Ge2TeSe in P4/mmm, No. 123, +0.5% [110] uniaxial strain / r²SCAN+rVV10 / energy relative to the unstrained cell 0.292 meV/atom / uniaxial stress, positive in tension 0.902 GPa
imiterite (Ag2HgS2) in P21/c, No. 14 / SOGGA / formation energy -0.08 eV/atom
CAtN in R3m / LDA / bulk modulus 21 GPa
RaCrS2 in P4/nmm, No. 129, AFM stacking of FM (110) layers / SCAN / net magnetic moment 0.00 μB/atom
NbCu7 in Fm-3m, No. 225, -0.8% equibiaxial strain in (001) / PBEsol / density 9.033 g/cm³ / mean distance to the nearest neighbour 2.578 Å / shortest distance from Cu to its first shell of neighbours 2.578 Å / longest distance from Cu to its first shell of neighbours 2.604 Å / strain normal to the (001) plane 1.129 %
C10H10O4S2 in P-1, at 6 GPa / r²SCAN+D3(BJ) / volume 8.0 Å³/atom; vs expt.: C10H10O4S2 (P-1) at ambient pressure: volume 10.29 Å³/atom (296 K, diffraction)
L12 Pt3In, -0.8% [110] uniaxial strain / WC / density of states within about 0.2 eV of the Fermi level 0.763 states/eV per atom / mean Fermi velocity 3.927 10⁵ m/s
NaBaTiBiO6 in F-43m, +1% biaxial strain in the (001) plane, other dimensions held / evGW0@r²SCAN / calculated band gap 2.54 eV
MoVS3Se in Pm, No. 6 / rVV10 / bulk modulus 53 GPa
FeMoSe4Cl in P4/nmm, No. 129 / vdW-DF-C09 (remark: doubtful: it includes the strain energy of another functional's geometry) / formation energy -0.05 eV/atom
dichlorodifluoromethane (CCl2F2) in Fdd2, No. 43, under 3 GPa / rev-vdW-DF2 / mean electron effective mass 2.26 m_e
V2WGe2 in P4/mbm / PET-OMat-S (machine-learned potential) / formation energy -0.08 eV/atom